Compound; Symmetry; System; observed; Theory; Atomic volume [Å³ per atom]
SrCd2O3; No. 71; -; -; SevenNet-0 (machine-learned potential); 15.6
ZnAl2Se4; I-42m; +1% biaxial strain in the (110) plane; unstrained ZnAl2Se4 (I-4): volume = 23.58 Å³/atom (diffraction); DFT (PBEsol); 23.8